First-principles data

Compound & Symmetry & Case & Method & Remark & Result & experiment \\
\hline
CeScSi & #139 & biaxial ε_∥ = -2%, (001) plane & HSE06 hybrid DFT & doubtful & average volume per atom 24 Å³ per atom & unstrained CeScSi (I4/mmm): volume 24.26 Å³/atom (diffraction) \\
Na3Sr3AsSb2 & #189 & - & DFT-LDA & - & average volume per atom 29 Å³ per atom & - \\
orthorhombic tin monosulfide & #62 & +1% axial strain in the [001] direction & r2SCAN meta-GGA & - & cell length a 11.36 Å; unit-cell parameter b 3.943 Å; lattice constant c 4.596 Å; density 4.864 g/cm3; average nearest-neighbor distance 2.638 Å; minimum distance from S to its nearest neighbors 2.638 Å & SnS (Pnma): a = 11.19, b = 3.98, c = 4.33 Å (295 K, synchrotron powder XRD, on the paper's own axes); unstrained SnS (orthorhombic, Pnma): density 5.22 g/cm³ (298 K) \\
Pt5Ag & #123 & - & r2SCAN meta-GGA & without LO-TO splitting & ω_max(Γ) 185 cm^-1 & - \\
SrSnTeO6 & P312 & - & DFT-LDA & - & orientationally averaged electronic relative permittivity ε_r,∞ 3.409; long-wavelength index of refraction (isotropic average) 1.846; refractive index difference n_e − n_o -0.163 & - \\
Au4Cu & #139 & - & PET-OMat-S (machine-learned potential) & - & G_H 14.03 GPa; E_Hill 40.66 GPa; second-order elastic constant C11 144.5 GPa; second-order elastic constant C12 123.5 GPa; second-order elastic constant C13 130.8 GPa; second-order elastic constant C33 141.7 GPa & - \\
In4P2AsSb & #156 & 4 GPa & vdW-DF2 & - & lowest q = 0 optical phonon frequency ν_opt (minus sign if imaginary) 20.77 cm^-1 & - \\
MoCd4 & Im-3m & - & HISS & without LO-TO splitting & ω_max(Γ) 208 cm^-1 & - \\
Mg3Cd2ZnTe6 & #115 & - & PET-OMat-S (machine-learned potential) & - & second-order elastic constant C44 18.62 GPa; Poisson's ratio (Voigt–Reuss–Hill average) 0.330; longitudinal acoustic velocity (polycrystalline average) 3.450 km/s; transverse wave speed c_T in a polycrystalline solid 1.740 km/s; elastic-constant Debye temperature T_D 178.8 K & - \\
InGa2PSb2 & #8 & - & PET-MAD-S 1.6 (machine-learned potential) & - & lowest q = 0 optical phonon frequency ν_opt (minus sign if imaginary) 52.33 cm^-1; mean phonon thermal conductivity κ_ph at a temperature of 300 K 12.13 W m-1 K-1; directionally averaged lattice thermal conductivity at 300 K without isotope scattering 12.27 W m-1 K-1 & - \\
InGaAl2N4 & #38 & - & DFT (PBEsol) & - & average volume per atom 12 Å³ per atom & - \\
Zr5VC6 & #164 & in the Ta5VC6 lattice & r²SCAN-L & - & DOS within ~0.4 eV of E_F 0.248 states/eV per atom & - \\
ZnPS3 & #12 & - & r²SCAN+rVV10+SOC & - & average volume per atom 20 Å³ per atom & - \\
Zr2TaNbO8F2 & P2 & +0.75% biaxial strain in the (001) plane & DFT (PBEsol) & - & average volume per atom 13 Å³ per atom & - \\
2H-YCuO2 & P63/mmc & -0.8% uniaxial strain along [0001] & r²SCAN+D3(BJ)-ATM & - & lowest q = 0 optical phonon frequency ν_opt (minus sign if imaginary) 33.87 cm^-1; orientationally averaged electronic relative permittivity ε_r,∞ 4.664; long-wavelength index of refraction (isotropic average) 2.160; refractive index difference n_e − n_o -0.164 & - \\
VMoF6 & R-3 & - & HSE06 hybrid DFT & - & lowest q = 0 optical phonon frequency ν_opt (minus sign if imaginary) 101.7 cm^-1 & - \\
Sn3S3Se2Te & #156 & in the Zr3S3Se2Te lattice & rVV10 & without LO-TO splitting & ω_max(Γ) 315 cm^-1 & - \\
Ba3AlO & Pm-3m & - & vdW-DF-C09 & without LO-TO splitting & ω_max(Γ) 174 cm^-1 & - \\
TaSn2S2Se4 & P3m1 & - & rVV10 & - & enthalpy of formation -0.5 eV atom⁻¹ & - \\
YZrCu2In2 & #187 & - & PET-MAD-S 1.6 (machine-learned potential) & - & second-order elastic constant C44 56.17 GPa; Poisson's ratio (Voigt–Reuss–Hill average) 0.280; longitudinal acoustic velocity (polycrystalline average) 4.478 km/s; transverse wave speed c_T in a polycrystalline solid 2.474 km/s; elastic-constant Debye temperature T_D 301.0 K & - \\
V5Mo2 & #139 & 10 GPa & r2SCAN meta-GGA & - & average volume per atom 13 Å³ per atom & - \\
TaAg2Cu3 & #99 & - & HSE06 hybrid DFT & - & DOS within ~0.2 eV of E_F 0.451 states/eV per atom & - \\
Hf3TiCN3 & #156 & - & HSE06 hybrid DFT & - & DOS within ~0.2 eV of E_F 0.215 states/eV per atom & - \\
Fr2AgGaF6 & #225 & biaxial ε_∥ = +1.5%, (111) plane & r2SCAN meta-GGA & - & average volume per atom 18 Å³ per atom & - \\